Simulation summary

ZnCN2 in P3121
functional: r2SCAN+rVV10
calculated band gap E_g: 4.0 eV
measured: ZnCN2 (I-42d): band gap 4.32 eV (indirect gap)

Ba2Ce2Mg2N5 (barium cerium magnesium nitride) in No. 164
functional: r2SCAN meta-GGA
ρ: 6.01 g/cc
formation energy with respect to competing phases: 56 meV atom⁻¹
cohesive energy of the solid: 4.68 eV per atom
density of states at the Fermi energy: 0.57 per eV per atom

RbMnFeF6 in F-43m
functional: r2SCAN+U
ρ: 3.83 g/cc
formation energy with respect to competing phases: 1 meV atom⁻¹

HfBH6 in Pban
functional: the learned potential PET-MAD, at its own relaxed structure and not DFT's
MLIP-relaxed volume: 6.75 Å^3/atom
MLIP formation energy (MLIP-relaxed structures): -0.208 eV per atom
ML-potential decomposition energy (negative if stable, all structures relaxed with the same potential): 96 meV atom⁻¹

chalcopyrite CuBS2
functional: r2SCANh
calculated smallest direct gap: 2.60 eV
ρ: 4.09 g/cc
measured: band gap 3.61 eV (powder, UV-Vis diffuse reflectance)

CuAu-I-type MnPd
functional: r2SCAN meta-GGA
shear modulus of elasticity: 74 GPa
tensile modulus: 188 GPa

Rb3Ni3PtO8 (rubidium nickel platinum oxide) in No. 167
functional: r2SCAN+U
ρ: 6.18 g/cc

RbTlPbTe3 (rubidium thallium lead telluride) in No. 63
functional: r2SCAN+rVV10
formation energy from the elements: -0.6 eV per atom

BaCo12B6 in R-3m
functional: r2SCAN meta-GGA
atomic volume: 10 Å^3/atom

MgSiF6 in No. 148
functional: G0W0@r2SCAN
calculated E_g,dir − E_g (G0W0, no excitonic effects): 0.00 eV

SrBiCuS3 (strontium bismuth copper sulfide) in No. 129
functional: r2SCAN meta-GGA
calculated band gap E_g: 0.0 eV

Ba2BC3N3 in No. 2
functional: r2SCAN meta-GGA
ρ: 4.15 g/cc
formation energy with respect to competing phases: 241 meV atom⁻¹
cohesive energy of the solid: 5.86 eV per atom

Au2Sc3F15 (gold scandium fluoride) in No. 65
functional: r2SCAN+rVV10
K_0: 44 GPa

Gd2ZnMnO6 in P21/c
functional: DFT (PBE)
net spin moment: 1.1 μ_B/atom

Cs2O (cesium oxide) in No. 225
functional: DFT (PBE)
formation energy from the elements: -0.9 eV per atom
measured: Cs2O (hexagonal, R-3m): formation enthalpy -346 kJ/mol (298 K)

V6AlP (vanadium aluminum phosphide) in No. 210
functional: DFT (PBE)
net spin moment: 0.0 μ_B/atom

MgB2O4 in No. 82
functional: r2SCAN+U
formation energy from the elements: -2.8 eV per atom

K2HfF6 (potassium hafnium fluoride) in No. 225
functional: r2SCAN+rVV10
atomic volume: 16 Å^3/atom

RuBr2Cl2 in No. 65
functional: r2SCAN+rVV10
largest atom-resolved magnetic moment: 1.20 μ_B
net magnetization: 0.00 T
ferromagnetic stabilization energy relative to the lowest competing magnetic order: -12 meV per magnetic atom

ThRuSe3 (thorium ruthenium selenide) in No. 62
functional: r2SCAN+rVV10
net spin moment: 0.0 μ_B/atom

Cs2MnFe(CN)6 in No. 225
functional: r2SCAN+rVV10
net spin moment: 0.3 μ_B/atom

BaAg2GeS4 in No. 121, start: HSE06
functional: GW (G0W0@HSE06)
calculated band gap E_g: 2.0 eV
measured: band gap 2.02 eV (tetragonal)

Fe5O4F4 in R3m
functional: r2SCAN+U
net spin moment: 0.9 μ_B/atom

W2OsB in P212121
functional: DFT (PBE)
atomic volume: 13 Å^3/atom